Simulation summary

- monoclinic ZrLu2CaTe6 in C2/m, #12: G0W0 with spin-orbit coupling calculated band gap 0.9 eV
- rhombohedral ZnNdAsO in R-3m, #166: HSE (remark: 4f levels left out) calculated band gap 1.6 eV; vs experiment: ZnNdAsO (P4/nmm): band gap 1.9 eV (optical)
- monoclinic Pt3NiSi4 in P21/m, #11: GGA-PBEsol calculated band gap 0.0 eV
- tetragonal Hf8NiBa18O36 in I4/mmm, #139: HSE calculated band gap 2.4 eV
- trigonal Zn2Bi2Sb4Te4Se3S4 in P-3m1, #164: HSE calculated band gap 0.7 eV
- Bi8In2RhIrTa4O28 in P1: HSE calculated band gap 2.3 eV
- RbSiF5 in Cm: HSE calculated band gap 7.8 eV
- UZrC2 in P4/mmm: r²SCAN calculated band gap 0.0 eV
- CaLa2SiO6 in Cmc21: HSE calculated band gap 5.6 eV
- orthorhombic SnGa2Ir2 in Pcca, #54: r²SCAN calculated band gap 0.0 eV
- orthorhombic BiLiO3 in Pccn, #56: HSE calculated band gap 1.7 eV; vs experiment: optical gap 1.7 eV (diffuse reflectance)
- Ba11Hf5S23 in P-1: HSE calculated band gap 1.6 eV